DFT results

We ran TASK on rhombohedral CdPbNa2Cl6 (space group R3) and found that its calculated largest Eg near the Fermi energy is 5.012 eV and its calculated electronic gap between occupied and empty levels is 5.012 eV.
When a cobalt atom occupying a silicon lattice site (Co_Si) in B20 RuSi (site fraction 1/16) is calculated with HSE06, the calculated largest Eg near the Fermi energy is 0.263 eV, the calculated electronic gap between occupied and empty levels is 0.263 eV, the total spin magnetic moment of the cell is 5 μ_B and the largest atomic spin magnetic moment is 2.587 μ_B. Experimentally, undoped RuSi (P213) has a band gap of 0.31 eV (activated resistivity).